Simulation summary

Task: estimate the PET-OMAD-S (machine-learned potential) result for AlGaP2 (space group P-4m2) (-0.75% uniaxial strain along [110]) (remark: without LO-TO splitting).
Answer: ω_max(Γ) 427 1/cm

Task: estimate the PBE+rVV10L result for rock-salt hafnium(III) nitride (+2.25% biaxial strain in the (001) plane) (remark: without LO-TO splitting).
Answer: ω_max(Γ) 514 1/cm

Task: estimate the SevenNet-l3i5 (machine-learned potential) result for MnTiHg₂O₆ (space group P4/mmm) (remark: without LO-TO splitting).
Answer: ω_max(Γ) 634 1/cm

Task: estimate the CHGNet 0.3.0 (machine-learned potential) result for LaScAl2O6 (space group I-42m) (remark: without LO-TO splitting).
Answer: ω_max(Γ) 737 1/cm

Task: estimate the PET-OMat-S (machine-learned potential) result for L10 PtZn (space group P4/mmm) (-1% biaxial strain in the (001) plane) (remark: without LO-TO splitting).
Answer: ω_max(Γ) 192 1/cm

In the lab, InN (F-43m) shows a highest zone-centre phonon of 457 cm⁻¹ (film, Raman scattering).
Q: What does DFT-PBE give for indium mononitride (remark: without LO-TO splitting)?
A: The ω_max(Γ) is 538 1/cm.

Q: What does DFT-PBE give for SrSnTi2O6 (space group Fm-3m) (remark: without LO-TO splitting)?
A: The ω_max(Γ) is 797 1/cm.

Task: estimate the MACE-MPA-0 (machine-learned potential) result for TlEuSSe (space group R3m) (remark: without LO-TO splitting).
Answer: ω_max(Γ) 177 1/cm

Q: What does SevenNet-l3i5 (machine-learned potential) give for Sn₂Cu₃Pd₃ (space group R3̄m) (remark: without LO-TO splitting)?
A: The ω_max(Γ) is 204 1/cm.

Task: estimate the SevenNet-l3i5 (machine-learned potential) result for TaSi₂C₃ (space group P3m1) (remark: without LO-TO splitting).
Answer: ω_max(Γ) 828 1/cm

Q: What does DFT-PBEsol give for a two-dimensional crystal of gallium monoselenide (+1.5% uniaxial strain along a shortest lattice vector, other dimensions held) (remark: without LO-TO splitting)?
A: The ω_max(Γ) is 309 1/cm.

Task: estimate the SevenNet-l3i5+D3(BJ) (machine-learned potential) result for SnCuCeH (space group P3̄m1) (remark: without LO-TO splitting).
Answer: ω_max(Γ) 1078 1/cm

Task: estimate the SevenNet-l3i5 (machine-learned potential) result for FeCoMn₂ (space group P4/mmm) (remark: doubtful: it relaxed to a cell whose proportions differ from the given one's by over 8%; without LO-TO splitting).
Answer: ω_max(Γ) 275 1/cm

Q: What does DFT-PBE give for Ga₃Lu (space group Pm3̄m) (+1.5% uniaxial strain along [111]) (remark: without LO-TO splitting)?
A: The ω_max(Γ) is 175 1/cm.

Task: estimate the DFT-PBE result for LiCd₂Ge (space group F4̄3m) (remark: without LO-TO splitting).
Answer: ω_max(Γ) 183 1/cm

Q: What does PET-OMat-S (machine-learned potential) give for NaPtGe3 (space group I4mm) (remark: without LO-TO splitting)?
A: The ω_max(Γ) is 205 1/cm.